Simulation summary

r2SCAN with independent particles and HSE06's gap, at long wavelengths predicts that LaIn3S6 (P21/m) (gap: HSE06, wavelength: 589, thickness: 500) has an independent-particle refractive index in the long-wavelength limit of 2.71 and an independent-particle birefringence Δn in the long-wavelength limit of 0.064. r2SCAN+rVV10 predicts that the α-tin(II) sulfide (100) surface has an ionization energy of 4.60 eV. As measured, the (100) surface of SnS (Pnma) has an ionisation energy of 4.87 eV (orthorhombic (GeS-type, Pnma), (100) face, XPS secondary cut-off). r2SCAN+rVV10 gives the Na₂RbP (010) surface (Pmmn, #59) a γ_surf of 0.38 J m-2. r2SCAN+rVV10 gives the ZnCuTe₂ (101) surface (I4̄2d, #122) a γ_surf of 0.55 J m-2. HSE06 with spin-orbit coupling predicts that Ta2Te3 (C2/m) has an E_g(HSE06) − E_g(HSE06+SOC) of 0.00 eV and a HSE06 gap w/o SOC of 0.00 eV. DFT-r2SCAN gives shandite-type Pb₂Pd₃S₂ a total magnetic moment per atom of 0.00 Bohr magnetons per atom. G0W0 from r2SCAN (with r2SCAN's spin-orbit coupling added) predicts that ordered ZnGeSb₁.₅P₀.₅ (C2, #5) has a calculated minimum direct band gap (G0W0+SOC) of 0.63 eV and a calculated G0W0+SOC direct–fundamental gap difference of 0.00 eV. r2SCAN+rVV10 predicts that ZnLiNaTe₂ (P2/m, #10) has an enthalpy of formation of -0.91 eV atom⁻¹.